{"formula": "Co2FeAl", "sg": "P4/mmm", "case": "(110) surface, 4.0 Å film", "xc": "PBE", "γ_surf [J m⁻²]": 2.13}
{"formula": "Fe2CoNi", "sg": "I-4m2", "case": "(100) surface, 3.5 Å film", "xc": "PET-OMat-S (machine-learned potential)", "γ_surf [J m⁻²]": 2.35}
{"formula": "calcium diazenide (CaN2)", "sg": "#139", "case": "(100) surface plane, 7.1 Å film", "xc": "MACE-MPA-0 (machine-learned potential)", "γ_surf [J m⁻²]": 0.43}
{"formula": "InGaTe5", "sg": "I-4", "case": "(100) surface, 11.9 Å film", "xc": "PET-MAD-S 1.6 (machine-learned potential)", "γ_surf [J m⁻²]": 0.20}
{"formula": "ordered Zr0.5Ti0.5Si2(110) surface", "sg": "#22", "case": "8.5 Å film", "xc": "PBEsol", "γ_surf [J m⁻²]": 2.26}
{"formula": "ordered PbS0.5Se0.5(11-20) surface", "sg": "#166", "case": "8.5 Å film", "xc": "PBEsol", "γ_surf [J m⁻²]": 0.36}
{"formula": "molybdenum (Mo)", "sg": "#229", "case": "(110) surface plane, 20.1 Å film", "xc": "PBEsol", "remark": "doubtful: it includes the strain energy of another functional's geometry", "γ_surf [J m⁻²]": 3.21, "expt.": "Mo (Im-3m): mean surface energy 3 J/m²"}
{"formula": "Ta2NbCN2(010) surface", "sg": "#38", "case": "13.8 Å film", "xc": "PBEsol", "remark": "doubtful: it includes the strain energy of another functional's geometry", "γ_surf [J m⁻²]": 3.55}